First-principles data

crystal; symmetry; expt.; theory; shear modulus of a randomly oriented polycrystal [GPa]; tensile modulus (isotropic) [GPa]; ν_iso; single-crystal elastic constant C11 [GPa]; single-crystal elastic constant C12 [GPa]; single-crystal elastic constant C13 [GPa]
HoVO4 (holmium orthovanadate); #141; C11 246.4 GPa; vdW-DF3-opt2; 53.2; 142; 0.335; 263; 52.1; 88.8
α-cesium chloride; -; shear modulus 10 GPa, Young's modulus 25 GPa (cubic, polycrystal, 293 K), Poisson's ratio 0.27, C11 36.4 GPa (cubic, 298 K), C12 9.2 GPa (cesium chloride); r²SCANh; 10.9; 27.3; 0.254; 37.4; 9.0; 9.0
wurtzite InN; P63mc; "C12 104 GPa (wurtzite, 300 K); InN (P63mc): C11 225 GPa (film, grazing-incidence inelastic x-ray scattering), C13 108 GPa (film, grazing-incidence inelastic x-ray scattering)"; PBE; 53.4; 140; 0.308; 200; 92.6; 75.8
rock-salt ytterbium monosulfide; #225; -; PBE+D3; 56.1; 132; 0.180; 193; 7.0; 7.0
cubic zirconium carbide; -; shear modulus 166 GPa (isotropic average), Young's modulus 400 GPa (B1), Poisson's ratio 0.2 (face-centred cubic), C11 472 GPa (rock salt, single crystal), C12 98.7 GPa (cubic, single crystal, 298 K); HSE06; 182; 435; 0.195; 495; 109; 109
B1 lithium chloride; -; shear modulus 19.23 GPa (rock salt, 295 K, Hill average of single-crystal constants, ultrasonic pulse), Young's modulus 47.97 GPa (NaCl structure, polycrystal, 298 K, Voigt-Reuss-Hill average of single-crystal constants, from single-crystal elastic constants), Poisson's ratio 0.217 (rock salt, 300 K, Hill average of measured single-crystal constants, ultrasonic pulse), C11 48.99 GPa (NaCl type, single crystal, 299 K), C12 22.8 GPa (rock-salt, single crystal, 298 K); PBE; 20.3; 50.2; 0.237; 51.7; 21.9; 21.9
alpha-iron; -; shear modulus 82 GPa (α bcc), Young's modulus 210 GPa (99% Fe), Poisson's ratio 0.293 (bcc), C11 230 GPa (single crystal, 300 K), C12 141 GPa (α, single crystal); vdW-DF2; 63.2; 168; 0.327; 230; 127; 127
eskolaite (chromia); -; shear modulus 123.2 GPa (eskolaite, single crystal, 298 K, isotropic average), Young's modulus 283 GPa (bulk oxide), Poisson's ratio 0.266 (isotropic average of measured elastic constants), C11 374 GPa (eskolaite, 298 K), C12 148 GPa (eskolaite, 298 K), C13 175 GPa (eskolaite, 298 K); B3LYP; 124; 313; 0.268; 371; 143; 161
B1 strontium selenide; -; -; revPBE+D3; 29.4; 72.2; 0.229; 111; 11.1; 11.1
monoclinic lanthanum phosphate; -; shear modulus 52 GPa (monazite), Young's modulus 140 GPa (monazite), Poisson's ratio 0.28 (monazite); r²SCANh; 54.9; 143; 0.299; 257; 74.8; 71.8
CuMnO2; C2/m; -; RPBE; 36.2; 94.7; 0.307; 66.0; 38.6; 45.9
TbN; Fm-3m; -; B3LYP; 122; 293; 0.198; 315; 85.3; 85.3
HgTe (mercury telluride); #216; shear modulus 14.6 GPa (290 K, Hill average from single-crystal stiffnesses), Young's modulus 39.4 GPa (290 K, Hill average from single-crystal stiffnesses), Poisson's ratio 0.35 (290 K, Hill average from single-crystal stiffnesses), C11 53.6 GPa (zinc blende, 300 K), C12 35.8 GPa (zincblende, 300 K); PBE0; 15.7; 41.9; 0.331; 53.6; 35.2; 35.2
Al; Fm-3m; shear modulus 26.2 GPa (fcc), Young's modulus 70 GPa (thin rod), Poisson's ratio 0.345 (isotropic), C11 108 GPa (fcc, single crystal, 298 K), C12 61.9 GPa (fcc, single crystal, extrapolated to 0 K); revPBE; 29.3; 78.1; 0.330; 110; 59.8; 59.8
BeTe (beryllium telluride); #216; BeTe (F-43m): C11 89 GPa (film, Raman frequencies of folded acoustic phonons); OFR2; 40.1; 98.0; 0.223; 97.9; 39.4; 39.4
hcp dysprosium; -; shear modulus 24.7 GPa (α, hcp, 300 K), Young's modulus 61.4 GPa (CRC handbook value), Poisson's ratio 0.243 (hcp), C11 74 GPa (295 K, measured values compiled by Hearmon), C12 25.5 GPa (single crystal), C13 22.3 GPa (hcp, single crystal, 298 K); revTPSS; 26.6; 65.7; 0.236; 72.7; 19.8; 25.6
rock-salt BaSe; Fm-3m; -; LDA; 24.3; 61.6; 0.268; 104; 14.2; 14.2
CdSb (cadmium antimonide); #61; -; vdW-DF3-opt2; 18.0; 47.4; 0.317; 61.9; 33.3; 28.4
GaP (gallium phosphide); -; shear modulus 56.5 GPa, Young's modulus 140 GPa, Poisson's ratio 0.31 (single crystal), C11 140.5 GPa (298 K), C12 62 GPa (cubic); OFR2; 54.4; 136; 0.248; 141; 64.6; 64.6
GaAs (gallium arsenide); -; shear modulus 48.8 GPa (zincblende, isotropic polycrystal average), Young's modulus 119 GPa (single crystal), Poisson's ratio 0.24, C11 118.1 GPa (zincblende, single crystal, pure), C12 53.8 GPa (zincblende, 300 K, recommended value); vdW-DF3-opt2; 41.3; 102; 0.235; 102; 45.2; 45.2
wolframite indium tantalate; -; -; AM05; 70.8; 188; 0.324; 254; 147; 145
3C-silicon carbide; -; shear modulus 192 GPa (zinc blende (3C, beta), quoted earlier experiment), Young's modulus 400 GPa (β, ceramic), Poisson's ratio 0.17 (β), C11 390 GPa (cubic), C12 146 GPa (β (zincblende)); RPBE; 183; 423; 0.157; 374; 121; 121
bixbyite indium oxide; -; In2O3 (phase not stated): Young's modulus 160.03 GPa (film, 298 K, crystallised by plasma bombardment at -800 V bias, on glass, 30 nm indentation depth, nanoindentation); r²SCANh; 67.2; 179; 0.331; 264; 133; 133
GdB6; Pm-3m; Young's modulus 209 GPa (polycrystal, 96.7% dense), C11 467 GPa (single crystal, 200 K, ultrasonic), C12 51 GPa (single crystal, 200 K, ultrasonic); revPBE; 93.7; 236; 0.258; 448; 19.8; 19.8
Bi12GeO20; #197; shear modulus 32 GPa, Young's modulus 82 GPa, Poisson's ratio 0.216 (cubic, single crystal, 295 K, Hill average of single-crystal constants, adiabatic, resonance), C11 128 GPa (single crystal, 300 K), C12 29.42 GPa (single crystal, 300 K); AM05; 30.8; 77.6; 0.258; 112; 24.2; 24.2
PRe2; #62; -; LDA; 202; 505; 0.249; 695; 230; 215
half-Heusler BiErPd; -; Young's modulus 110 GPa (half-Heusler, polycrystal, PEM); r²SCAN+D4; 43.9; 114; 0.295; 146; 65.8; 65.8
hexagonal hafnium diboride; -; shear modulus 223 GPa (ceramic), Young's modulus 500 GPa (AlB2 type), Poisson's ratio 0.12 (polycrystal); HSE06+D3; 285; 636; 0.117; 680; 59.7; 127
Mn5Si3-type pentatitanium trisilicide; -; shear modulus 96 GPa (single crystal, Hill average of elastic constants measured by resonance), Young's modulus 235 GPa (polycrystal, nanoindentation at 50 mN), Poisson's ratio 0.22 (hexagonal D88 (Mn5Si3 type), single crystal, derived from measured single-crystal elastic constants), C11 285 GPa (hexagonal Ti5Si3, 298 K), C12 106 GPa (single crystal, rectangular parallelepiped resonance), C13 53.4 GPa (single crystal, rectangular parallelepiped resonance); LDA; 102; 252; 0.233; 310; 127; 63.8
ReB4 (rhenium tetraboride); #194; -; BLYP; 195; 476; 0.220; 521; 101; 115
C15 ZrFe2; Fd-3m; shear modulus 75.6 GPa (longitudinal and transverse sound velocities), Young's modulus 186 GPa (polycrystal, sound velocities), Poisson's ratio 0.26 (polycrystal, derived from the sound-velocity E and G of Okada et al.); HSE06+D3; 80.4; 201; 0.252; 240; 82.4; 82.4
antifluorite magnesium plumbide; -; shear modulus 28.4 GPa (Voigt average from measured stiffnesses), Young's modulus 68.2 GPa, Poisson's ratio 0.21, C11 71.7 GPa, C12 22.1 GPa; PBEsol; 25.3; 62.4; 0.233; 67.5; 24.7; 24.7